Calculated properties

| Formula | Space group | Case | Functional | Remark | Result | expt. |
|---|---|---|---|---|---|---|
| CdCl2 | R-3m | sheet, 3 layers | revPBE+D3(BJ) | - | computed energy band gap 3.85 eV | bulk CdCl2 (R-3m): band gap = 6.4 eV (single crystal, near-normal-incidence reflectance) |
| MoSe4Ta | C2/m, no. 12 | sheet, 1 layer thick | optB88-vdW | doubtful: it includes the strain energy of another functional's geometry | ΔEf -0.64 eV/atom | - |
| NbO4V(110) | I41md, no. 109 | t_film = 4.7 Å | GGA-PBEsol | - | magnetic moment 0.33 μB/atom | - |
| Ga2LiSc2 | P4/mbm, no. 127 | - | GGA-PBE | - | lattice parameter along the a axis 6.872 Å; c-axis length 4.123 Å; ρ_calc 4.030 g cm⁻³; mean nearest-neighbour distance 2.727 Å; shortest interatomic distance 2.662 Å | - |
| MgAl2 | Cmmm | neutral Al vacancy (site 3 of 3), 36-atom cell, Mg-rich | PET-MAD-S 1.6 (machine-learned potential) | - | ΔEf 0.65 eV | - |
| Mo2N4TaW | P-6m2, no. 187 | W_Mo^{×} center, 32 atoms per supercell, pure elements as reference | r²SCAN | - | ΔEf 0.56 eV | - |
| MgMn6Ge6 | P6/mmm | - | LDA | doubtful: it includes the strain energy of another functional's geometry | ΔEf -0.11 eV/atom | - |
| 2H-WTe2 | P63/mmc | sheet, 2 layers | PBE0@PBE | - | E_vac − E_CBM 3.09 eV | - |
| CrMo3C2N2 | P-6m2 | - | GGA-PBE | - | N(E) within ~0.4 eV of EF 0.400 states/eV per atom | - |
| ordered Si1.5Ge1.5N4 | R-3m, no. 166 | - | GGA-PBEsol | - | computed energy band gap 1.64 eV | - |
| FeB4 | Pnnm | - | SCAN | doubtful: it includes the strain energy of another functional's geometry | ΔEf -0.10 eV/atom | - |
| AlCu2GaO4 | P-3m1, no. 164 | - | GGA-PBEsol | doubtful | directionally averaged hole effective mass (harmonic mean) 3.923 mₑ | - |
| GeN4Si2(010) | P21/m, no. 11 | t_film = 7.4 Å | PBE+D3 | doubtful: it includes the strain energy of another functional's geometry | surface energy σ 2.62 J/m² | - |
| CGe5Si5Sn | Pm, no. 6 | - | GGA-PBEsol | - | computed energy band gap 0.00 eV | - |
| InGaN2 | R3m | (11-20) surface, 5.1 Å film | vdW-DF-cx | - | computed lowest direct band-gap energy E_dir 0.628 eV | In0.5Ga0.5N (alloy, wurtzite, P63mc): band gap = 1.75 eV (film, 295 K, optical absorption) |
| ordered Mg0.5Zn0.5O(100) | Pmn21, no. 31 | t_film = 8.2 Å | HSE06@PBE | - | computed lowest direct band-gap energy E_dir 3.959 eV | Mg0.5Zn0.5O (alloy, P63mc): band gap = 4.5 eV (film) |
| β-tin silicon(001) | I41/amd, no. 141 | t_film = 7.2 Å | r²SCAN | - | computed energy band gap 0.00 eV | bulk Si (cubic, Fd-3m): band gap = 1.12 eV (298 K) |
| ordered Hf0.5Zr0.5O2(110) | I41/a, no. 88 | t_film = 7.1 Å | HSE06@PBE | - | computed lowest direct band-gap energy E_dir 5.642 eV | - |
| MoTaW(11-20) | P3m1, no. 156 | t_film = 11.3 Å | rev-vdW-DF2 | - | WF 4.95 eV | - |
| hexagonal zinc sulfide | - | - | LDA | - | computed energy band gap 1.85 eV | band gap = 3.91 eV (2H, 2 K, gap at Gamma) |
| HfSTe | P3m1, no. 156 | - | r2SCAN+D3(BJ) | - | lattice parameter along the a axis 3.789 Å; c-axis length 6.364 Å | - |
| Ag3Na5O4 | I4/mmm | neutral Na-on-Ag antisite (site 1 of 2), 24-atom cell | GGA-PBE | - | average outward displacement of the defect's nearest neighbors 0.050 Å; maximum host-atom displacement 0.070 Å | - |
| LiTaO3 | Cmcm | (010) surface, 11.3 Å film | PW91 | doubtful: it includes the strain energy of another functional's geometry | surface energy σ 3.04 J/m² | - |
| WMoS4 | P-6m2 | Sc substituting for W, 1 in 4 | PET-OMat-S+D3(BJ) (machine-learned potential) | - | substitution energy E_sub -0.21 eV | - |